Simulation summary

BiNO2F6 [Cmmm]
functional: SevenNet-l3i5+D3(BJ) (machine-learned potential)
remark: without LO-TO splitting
highest zone-center phonon: 2480 cm⁻¹

K₂PbTe₄Zr [P2/m, no. 10]
functional: LMBJ
remark: doubtful
electron effective mass: 0.63 electron masses

As₂B₃InPSb [Pm, no. 6]
functional: PET-MAD-S 1.6 (machine-learned potential)
formation energy: 0.22 eV per atom

V₂AlC (vanadium aluminium carbide) [R3m, no. 160]
functional: r2SCAN
resistivity from phonons at 300 K (in the basal plane): 14.23 μΩ cm
resistivity from phonons at 300 K (along c): 68.35 μΩ cm
electron-phonon coupling constant λ: 0.406
electrons' mean free path at 300 K: 6.673 nm
experiment: V2AlC (211 MAX phase, P63/mmc): resistivity = 25 μΩ cm (300 K); V2AlC (P63/mmc): resistivity = 25 μΩ cm (300 K)

AlLaMgY [F4̄3m, no. 216]
functional: LDA (VWN)
density of states within about 0.2 eV of the Fermi level: 0.734 states/eV per atom
mean Fermi velocity: 2.724 10⁵ m/s

Y2La2O [P4/mmm]
functional: AM05
density of states within about 0.2 eV of the Fermi level: 1.184 states/eV per atom

TiW₂ [Cmcm, no. 63]
functional: r2SCAN
volume: 15.9 Å³ per atom

Li₃NbO₄ (trilithium niobate) [I4/mmm, no. 139]
functional: HSE06
volume: 8.9 Å³ per atom
experiment: Li3NbO4 (C2/m): volume = 9.48 Å³/atom (300 K, diffraction)

AlPSZn [R3m, no. 160], -1% biaxial strain in the (10-10) plane
functional: HSE06
calculated smallest direct gap: 3.139 eV

AgCa₂Y [P4mm, no. 99]
functional: r2SCAN
volume: 32.3 Å³ per atom

AsAuSr₂ [R3̄m, no. 166]
functional: HSE06
calculated band gap: 0.64 eV

Cu₂LaLuO₂Se₂ [P4mm, no. 99]
functional: r2SCAN+D4
formation energy: -2.18 eV per atom